Computed values

CdSiN2 (space group Pna2_1, orthorhombic), (010)-oriented surface, 6.7-Å-thick slab; SCAN+rVV10; ionization energy 5.78 eV
H3OBr (space group R3m, rhombohedral), free-standing 2D crystal, 1-layer; r2SCAN+D3(BJ) (remark: doubtful); ionization energy 8.07 eV
PbSn4Se5 (space group C2/m, monoclinic), (100)-oriented surface, 18.3-Å-thick slab; PBEsol (remark: doubtful: the cells may differ in a second way, such as a distortion that only some of them made, so their differences needn't come from the stated change); ionization energy 4.43 eV
Pb2STe (space group R3m, rhombohedral), (11-20)-oriented surface, 8.5-Å-thick slab; HSE06; ionization energy 5.06 eV
Sr2InAs2 (space group Cmc2_1, orthorhombic), (100)-oriented surface, 8.6-Å-thick slab; PBEsol; ionization energy 3.73 eV
HfTiSnS6 (space group Cm, monoclinic), free-standing 2D crystal, N = 3 layers; TASK (remark: doubtful); ionization energy 6.90 eV
ZrSe2 (space group R-3m), sheet, 3 layers; vdW-DF-cx; ionization energy 5.66 eV; vs observed: ZrSe2 (P-3m1): ionisation energy 6.12 eV (single crystal, (001) face, photoemission)
SnHg3Se4 (space group Pmn21), (110) surface, 11.4 Å film; r2SCAN; ionization energy 4.92 eV